Calculated properties

Sn3S4Se2 in P-3m1, No. 164; PBE+D3(BJ); cell parameter a: 3.723 Å; c-axis length: 17.76 Å
Ga6PAs5 in P3m1, No. 156; DFT-LDA; cell parameter a: 3.942 Å; c-axis length: 19.30 Å
Li2AgAlN2 in Pmn21, (100) surface, 8.0 Å film; GGA-PBE (remark: doubtful: the cells may differ in a second way, such as a distortion that only some of them made, so their differences needn't come from the stated change); EA: 2.31 eV
Ba2NaOsO6 in Fm-3m, No. 225, neutral H interstitial defect, supercell of 30 atoms; GGA-PBE; maximum site-projected spin moment: 0.557 μB
WN in P63mc, No. 186, (10-10)-oriented surface, 7.5 Å thick film; GGA-PBEsol; DOS near E_F (about ±0.4 eV): 0.577 states/eV per atom
PtTe in R-3m, No. 166, substitutional Ga on the Pt site, 1 of 14 replaced; PBE+D3(BJ); cell parameter a: 3.979 Å; c-axis length: 19.57 Å; average of the 6 shortest interatomic distances from the doping site: 2.706 Å; change in average atomic volume: 0.157 %
CV2, (10-10) slab, thickness ≈ 10 Å, Ta substituted for the outermost V; GGA-PBE; magnetization M: 0.00 μ_B/atom
ordered Mg0.5Zn0.5O in R-3m, No. 166, (10-10)-oriented surface, 3.5 Å thick film; GGA-PBE; ionization energy: 5.49 eV
TaSiC2 in R3m, (11-20) surface, 9.6 Å film; GGA-PBEsol; E_vac − E_F: 4.08 eV
AlBN2 in P3m1, No. 156, (11-20)-oriented surface, 4.3 Å thick film; GGA-PBE; specific surface energy: 1.31 J/m^2
CoNiSi2As2 in R3m, No. 160, (11-20)-oriented surface, 8.2 Å thick film; DFT-LDA (remark: doubtful: it includes the strain energy of another functional's geometry); specific surface energy: 1.04 J/m^2
4H-SiC, (10-10)-oriented surface, 8.0 Å film with H-terminated surfaces; RPBE; EA: 2.13 eV
Fe in Fm-3m, No. 225, (110)-oriented surface, 3.6 Å thick film; revPBE (remark: doubtful); E_vac − E_F: 4.32 eV [observed: Fe (Im-3m): work function 5.12 eV ((110) face)]
ThTe2I2 in C2/m, No. 12, 2D sheet, 1L; rVV10; cleavage energy: 0.30 J/m^2
PbZrBr6 in P312, No. 149, 2D sheet, layer count 3; r²SCAN+D3(BJ); EA: 4.24 eV
CuAuSn, (001) film, about 13 Å thick ({001} on the underlying tetragonal axes), with In for the outermost Sn; GGA-PBEsol (remark: doubtful); DOS near E_F (about ±0.2 eV): 0.398 states/eV per atom